DFT results

formula & symmetry & system & theory & remark & result & experiment \\
\hline
Al$_2$In$_2$Sb$_3$As & No. 115 & - & DFT-r2SCAN & - & ρ$_{calc}$ 4.916 g/cm^3; average nearest-neighbor distance 2.674 Å; unit-cell edge length a 4.422 Å; lattice constant c 12.51 Å; average Sb-site bond length (4 nearest neighbors) 2.722 Å & - \\
Cu$_2$CoLa & No. 160 & - & DFT-HSE06 & - & theoretical band gap 0.0 eV & - \\
AlPtMo$_3$Nb$_3$ & No. 146 & - & r²SCAN+SOC & - & theoretical band gap 0.0 eV & - \\
ordered Ga$_{0.25}$Al$_{0.75}$P & No. 156 & same cell size and shape as GaAl$_3$As$_4$ & DFT-r2SCAN & - & theoretical lowest direct bandgap 1.871 eV & - \\
ordered Mg$_{0.8}$Zn$_{0.2}$O & No. 87 & - & DFT-PBEsol & - & ΔH$_f$ -2.5 eV/atom & - \\
LaYV2O8 & I-4m2 & - & DFT-PBEsol & - & static k value 12 & - \\
LaSc & No. 129 & - & DFT-HSE06 & - & N(E) within ~0.2 eV of E$_F$ 1.417 states/eV per atom & - \\
CrCuCoS$_4$ & No. 16 & - & DFT-HSE06 & doubtful & max. atomic spin moment m$_s$ 2.271 μB & - \\
MoSi$_2$ & No. 63 & - & DFT-PBEsol & without LO-TO splitting & highest phonon wavenumber at q = 0 (without LO–TO splitting) 359 cm^-1 & MoSi2 (I4/mmm): highest zone-centre phonon = 440 cm⁻¹ (Raman scattering) \\
Mg$_2$RbKP$_2$ & No. 99 & - & PET-OMat-S (machine-learned potential) & - & mean atomic volume 26 Å³/atom & - \\
ScKO$_2$ & No. 194 & same cell size and shape as KLuO$_2$ & DFT-r2SCAN & - & wavenumber of the lowest-lying optical phonon at the Brillouin zone centre (negative if imaginary) 60.91 cm^-1; mean electronic dielectric constant ε$_∞$ 3.601; n$_{avg}$ (long-wavelength limit, mean over directions) 1.897; birefringence Δn (n$_e$ − n$_o$) -0.200 & - \\
PbSb2O6-type CaSb2O6 & P-31m & -1.5% biaxial strain in the (0001) plane & DFT-PBEsol & - & strain perpendicular to the (0001) plane 1.562 % & - \\
TiIn$_2$F$_6$ & No. 12 & - & DFT-PBEsol & doubtful & lattice constant c 6.749 Å & - \\
Zr$_2$Sb$_2$S & No. 139 & - & HSE12 & - & theoretical band gap 0.0 eV & - \\
ordered Sn$_{0.125}$Ge$_{0.125}$Si$_{0.75}$ & No. 156 & - & PET-MAD-S 1.6 (machine-learned potential) & - & ΔH$_f$ 0.1 eV/atom & - \\
LuLaMgSiO$_6$ & No. 146 & - & optB86b-vdW & - & mean atomic volume 11 Å³/atom & - \\
GaAlIn₂P₂Sb₂ & Pm, #6 & - & rev-vdW-DF2 & - & mean atomic volume 28 Å³/atom & - \\
AgIrSc$_2$ & No. 71 & - & DFT (LDA) & - & N(E) within ~0.4 eV of E$_F$ 0.650 states/eV per atom & - \\
K4SeSO6 & P3m1 & - & DFT (LDA) & doubtful: it includes the strain energy of another functional's geometry & ΔH$_f$ -1.9 eV/atom & - \\
Pb3SnO & Pm-3m & on the lattice of Ca3SnO & DFT (LDA) & without LO-TO splitting & highest phonon wavenumber at q = 0 (without LO–TO splitting) 237 cm^-1 & - \\
AcCsS$_2$ & No. 166 & - & r²SCAN+D3(BJ)-ATM & - & mean electronic dielectric constant ε$_∞$ 4.153; n$_{avg}$ (long-wavelength limit, mean over directions) 2.038; birefringence Δn (n$_e$ − n$_o$) -0.137 & - \\
BaSeSO$_6$ & No. 146 & - & SevenNet-0+D3(BJ) (machine-learned potential) & - & bulk elastic modulus 11 GPa & - \\
PtSrO$_3$ & No. 182 & - & DFT-PBEsol & - & ΔH$_f$ -1.6 eV/atom & - \\
GaNaFr$_2$Cl$_5$F & No. 107 & - & DFT-PBEsol & - & mean atomic volume 26 Å³/atom & - \\